Calculated properties

Sn2Si4C3Ge3 (Cm, #8), -1.2% (010) biaxial strain by r2SCAN => density of states within about 0.4 eV of the Fermi level 0.108 states/eV per atom, energy relative to the unstrained cell 4.027 meV/atom, mean in-plane stress, positive in tension -3.199 GPa
HfPtS4 (P2/m, #10) by GW (G₀W₀@PBE) (remark: doubtful: the step to a band edge, which was taken from another method's bands, may not hold here) => calculated band gap 1.34 eV
TiTaSi2 (Pmm2, #25) by MACE-MPA-0 (machine-learned potential) => lowest optical phonon at the zone centre (negative if imaginary) 44.57 cm⁻¹
Hf2TiSe4Te2 (P3m1, #156), biaxially strained by +2.4% in the (0001) plane, cell otherwise fixed by r²SCAN+D3(BJ) => energy relative to the unstrained cell 11.19 meV/atom, mean in-plane stress, positive in tension 2.803 GPa
HfTiMo2S8 (C2/m, #12) by r2SCAN => volume 19.5 Å³ per atom
NaCuClI (P4/mmm, #123) by PBEsol => energy of formation -0.89 eV per atom
Mg3As2 (P-3m1, #164), same cell size and shape as Mg3Sb2 by r²SCAN0 => calculated band gap 1.66 eV [observed: unstrained Mg3As2 (cubic, Ia-3): band gap = 2.6 eV]
monoclinic Ga2O3, -1.2% (001) biaxial strain by PBEsol => volume 10.4 Å³ per atom [observed: unstrained Ga2O3 (C2/m): volume = 10.44 Å³/atom (273 K, diffraction)]
Pt3Zn3Sn2 (Pmm2, #25) by PET-MAD-S 1.6 (machine-learned potential) => volume 17.1 Å³ per atom
rhombohedral BiFeO3 (R3c) by PBEsol (remark: doubtful) => mean electron mass 4.52 electron masses
ordered Cd0.5Hg0.5S (Cm, #8) by Stillinger-Weber (force field) => volume 25.0 Å³ per atom
In2GaAlO6 (P-6m2, #187), uniaxial strain ∥ [11-20]: -3% by MACE-MPA-0 (machine-learned potential) => volume 11.5 Å³ per atom
Li2CdSiTe4 (I-4, #82) by PBE => lowest optical phonon at the zone centre (negative if imaginary) 39.51 cm⁻¹, mean electronic relative permittivity 6.802
L12 Ag3In by r2SCAN (remark: doubtful) => density of states within about 0.2 eV of the Fermi level 0.290 states/eV per atom
1T-HfSe2 (P-3m1), -0.8% biaxial strain in the (0001) plane by PET-OMAD-S+D3(BJ) (machine-learned potential) (remark: without LO-TO splitting) => top optical phonon 228 cm⁻¹
ordered ZnS0.5Se0.5 (P3m1, #156) by TASK => calculated smallest direct gap 3.196 eV